Simulation summary

formula  space group  case  method  average volume per atom [Å^3/atom]  experiment
fcc Ca  Fm-3m  -  DFT-PBEsol  40.6  volume = 43.63 Å³/atom (299 K, diffraction)
Au1 Mg4 Rh3  Im-3m  -  PET-OMAD-S (machine-learned potential)  15.1  -
Au1 Li3 O1  Pm-3m  -  DFT-PBE  12.6  -
Al1 Cu1 Pt2  P4/mmm  -  DFT (LDA)  13.4  -
2H-SiC  P63mc  (10-10) in-plane biaxial strain of +0.5%  r2SCAN+rVV10  10.4  unstrained SiC (P63mc): volume = 10.34 Å³/atom (diffraction)
TiP-type ZrAs  P63/mmc  +2.4% biaxial strain in the (0001) plane  DFT-PBEsol  20.4  unstrained ZrAs (P63/mmc): volume = 20.16 Å³/atom (diffraction)
Nb  -  at a pressure of 3 GPa  EAM (force field)  17.8  Nb (Im-3m) at ambient pressure: volume = 18.56 Å³/atom (diffraction)
AlBNAs  R3m  at 4 GPa  PET-OMat-S (machine-learned potential)  12.3  -